First-principles data

## orthorhombic YSbO₃ (space group #62)
hybrid DFT (HSE06) results
calculated E_gap: 3.44 eV

## monoclinic ZnTi₂MoO₈ (space group #13)
r2SCANh results
calculated E_gap: 3.64 eV

## 2H-WS₂
TASK results
calculated E_gap: 1.35 eV
observed: band gap = 1.35 eV (layer-type)

## trigonal Cd₂GaAsS₂ (space group #156)
hybrid DFT (HSE06) results
calculated E_gap: 1.49 eV

## zircon-type NbBO₄
hybrid DFT (HSE06) results
calculated E_gap: 4.24 eV

## Be4Si2CN4 (space group I-4m2)
r2SCAN+rVV10 results
calculated E_gap: 2.55 eV

## trigonal YSi₉O₂ (space group #164)
hybrid DFT (HSE06) results
calculated E_gap: 1.14 eV

## rhombohedral PdScO₂ (space group #166)
DFT-PBEsol results
calculated E_gap: 0.00 eV

## cubic Re₃Si₄Te₃ (space group #229)
HSEsol results
calculated E_gap: 0.92 eV

## triclinic Rb₄Re₂O₉ (space group #1)
r2SCAN0 results
calculated E_gap: 5.06 eV

## monoclinic BaSrTi₂O₆ (space group #8)
hybrid DFT (HSE06) results
calculated E_gap: 3.62 eV
observed: BaSrTi2O6 (alloy, Pm-3m): band gap = 3.46 eV (film, optical absorption edge)

## tetragonal TiRu₄BeSi₂ (space group #141)
DFT (r2SCAN) results
calculated E_gap: 0.00 eV

## tetragonal Ba₄HfTi₃O₁₂ (space group #107)
hybrid DFT (HSE06) results
calculated E_gap: 3.64 eV

## tetragonal Cd₄SnAs₂Se₃ (space group #119)
hybrid DFT (HSE06) results
calculated E_gap: 0.57 eV

## orthorhombic PtWO₄ (space group #62)
r2SCAN+U results
calculated E_gap: 1.87 eV

## trigonal Ag₂Be₆GaAlO₁₀ (space group #164)
hybrid DFT (HSE06) results
calculated E_gap: 2.71 eV

## tetragonal B₂AsP (space group #115)
G0W0 with spin-orbit coupling results
calculated E_gap: 1.97 eV

## orthorhombic LaTaO₄ (space group #61)
DFT (r2SCAN) results
calculated E_gap: 3.69 eV

## orthorhombic Rb₂SnCl₂F₂ (space group #62)
r2SCAN+rVV10 results
calculated E_gap: 4.44 eV

## NaCd2AlTe4 (space group Pmn21)
DD-RSH-CAM with spin-orbit coupling results
calculated E_gap: 2.47 eV

## Ni2O3 (space group C2/m)
hybrid DFT (HSE06) results
calculated E_gap: 2.15 eV

## orthorhombic ScHf₂Ir₂PtSnBiTe (space group #44)
hybrid DFT (HSE06) results
calculated E_gap: 0.44 eV

## monoclinic Hg₂GeSe₄ (space group #7)
DD-RSH-CAM with spin-orbit coupling results
calculated E_gap: 1.37 eV
observed: Hg2GeSe4 (low-temperature tetragonal, I-4): band gap = 1.17 eV

## tetragonal Zn₄SiO₆ (space group #82)
hybrid DFT (HSE06) results
calculated E_gap: 3.67 eV